{"formula": "Zr8OsRu", "sg": "P-1", "xc": "DFT (PBEsol)", "average volume per atom [Å³ per atom]": 20.0}
{"formula": "In7GaP2As6", "sg": "Pmm2", "case": "under biaxial strain of +1% in the (001) plane", "xc": "GAM", "average volume per atom [Å³ per atom]": 29.3}
{"formula": "PtLi8", "sg": "I4/mmm", "case": "-3.6% biaxial strain in the (001) plane", "xc": "PET-OMAD-S (machine-learned potential)", "average volume per atom [Å³ per atom]": 16.0}
{"formula": "mercury telluride (HgTe)", "sg": "P42/mnm", "experiment": "HgTe (F-43m): volume = 33.70 Å³/atom (diffraction)", "xc": "PET-OMat-S (machine-learned potential)", "average volume per atom [Å³ per atom]": 39.1}